formula & space group & case & theory & remark & result & experiment \\
\hline
orthorhombic LaPdIn$_{2}$ intermetallic & #63 & (112) facet & LDA & - & surface energy 1.02 J/m² & - \\
tetragonal scandium orthoarsenate & #88 & - & r2SCAN+rVV10 & - & density 4.97 g/cm³; cohesive energy 5.65 eV/atom & - \\
rhombohedral Y$_{2}$AsO & #166 & - & r2SCAN+rVV10 & - & bulk modulus 109 GPa & - \\
trigonal cadmium metaarsenate & #162 & (10-11) facet & the study of adsorption in HSE06 (starting from r2SCAN's structures) & - & adsorption energy of H2O by HSE06 -1.10 eV & - \\
hexagonal In$_{2}$Bi intermetallic & #194 & (21-30) facet & RPBE & - & surface energy 0.21 J/m² & - \\
orthorhombic YF3 & Pnma & start: r²SCAN & GW (G0W0 from r2SCAN) & - & computed band gap 12.26 eV & - \\
orthorhombic HfZr$_{2}$ intermetallic & #63 & - & r²SCAN & - & density 8.65 g/cm³; energy above competing phases 42 meV/atom; cohesive energy 5.90 eV/atom; states at Fermi level 0.71 per eV per atom & - \\
perite (PbBiO$_{2}$Cl) & - & (010) facet & r2SCAN+rVV10 & - & semilocal electron affinity 4.22 eV; semilocal ionisation energy 6.67 eV & - \\
HgCd3Te4 & P-43m & - & HSE06 & - & computed least direct gap 1.12 eV & Cd0.75Hg0.25Te (alloy, F-43m): optical gap = 1.03 eV (film, electrodeposited, annealed at 300 C, optical absorption) \\
tetragonal SrSbSe$_{2}$F & #129 & Cl$_\text{Se}$ center & a hydrogen-like model (on r2SCAN+rVV10's band mass) & a hydrogen-like estimate & defect's donor level, below the conduction-band bottom 0.00 eV; defect's deepest level, from the nearer band edge 0.00 eV & - \\
orthorhombic CaPtGa intermetallic & #62 & (101) facet & r²SCAN & - & adsorption energy of H by r2SCAN -0.41 eV; adsorption energy of S by r2SCAN -2.15 eV; adsorption energy of H less that of S by r2SCAN 1.74 eV & - \\
orthorhombic strontium calcium titanium oxide SrCaTi$_{2}$O$_{6}$ & #63 & - & r²SCAN & no self-trapped carrier was found & electron self-trapping energy 0.00 eV; self-trapping energy of an electron on a metal or metalloid 0.00 eV & - \\
tetragonal MnGaAl intermetallic & #129 & (001) facet & r²SCAN & on (001), C next to Al, H to Al and Ga & barrier to splitting gaseous CH4 in r2SCAN 1.123 eV; transition-state energy for splitting CH4 in r2SCAN 1.12 eV & - \\
orthorhombic ErCoGa intermetallic & #62 & H$_\text{i}$ center & r2SCAN+rVV10 & 4f moments left out & binding energy of one added H atom 0.29 eV; volume that one added H atom takes up 0.4 Å³; change of the cell's net moment with one H atom added 0.23 μB & - \\
Rh5Al2As & Pbam & - & r²SCAN & - & density 9.74 g/cm³; energy above competing phases 47 meV/atom; cohesive energy 5.39 eV/atom; states at Fermi level 0.68 per eV per atom & - \\
orthorhombic scandium zirconium nitride ScZr$_{2}$N$_{2}$ & #71 & (010) facet & r²SCAN & - & work function 3.07 eV & - \\
monoclinic barium magnesium fluoride Ba$_{2}$Mg$_{3}$F$_{10}$ & #12 & (001) facet & r²SCAN & - & surface energy 0.75 J/m² & - \\
tetragonal copper mercury manganese oxide Cu$_{32}$Hg$_{15}$MnO$_{64}$ & #82 & - & r2SCAN+U & - & density 8.25 g/cm³; energy above competing phases 74 meV/atom & - \\
Pb8Zr7MoO24 & Pm-3m & - & r2SCANh & - & computed band gap 1.33 eV & - \\
orthorhombic Fe$_{3}$Pd$_{13}$ intermetallic & #38 & - & r²SCAN & - & energy of formation -0.12 eV per atom & - \\
thortveitite-type indium pyrosilicate & - & - & HSE06 & - & computed band gap 4.72 eV & - \\
monoclinic Ge$_{2}$TeSe & #6 & (010) facet & r2SCAN+rVV10 & - & surface energy 0.41 J/m² & - \\
Y3ScO6 & Ia-3 & Pt on Sc's site & the study of a defect (r2SCAN, along one configuration coordinate) & - & width of the defect's emission band at half its height, at 300 K 0.68 eV; defect's Huang-Rhys factor 48.0 & - \\
monoclinic thallium vanadium oxide TlV$_{4}$O$_{10}$ & #12 & - & r²SCAN & - & shear modulus 32 GPa; Young's modulus 83 GPa & - \\
orthorhombic Ti$_{2}$NbGa intermetallic & #63 & - & r²SCAN & - & bulk modulus 138 GPa & - \\
trigonal CoCu$_{3}$Al$_{6}$ intermetallic & #156 & (11-20) facet & RPBE & on (11−20), next to Co & barrier to splitting adsorbed H2 in RPBE 0.01 eV & - \\
pyrochlore samarium zirconate & - & (111) facet & r²SCAN & - & surface energy 1.08 J/m² & - \\
Be16OTe8S7 & I-4 & - & r2SCANh & - & computed band gap 2.92 eV & - \\
orthorhombic mercury beryllium telluride Hg$_{2}$BeTe$_{3}$ & #36 & - & derived from a search for surface states (r2SCAN) & - & share of the crystal's semilocal gap that the face keeps 100 % & - \\
monoclinic RuAsTe & #14 & - & r2SCANh & - & net moment 0.00 μB per atom & - \\
tetragonal LaZn$_{2}$PN$_{4}$ & #121 & - & PBEsol ΔSCF, scaled to measurement & - & estimated energy of Ce³⁺'s lowest 4f-5d absorption 2.96 eV & - \\
LiInP2Se6 & C2 & - & HSE06+D3 & - & energy of formation -0.53 eV per atom & - \\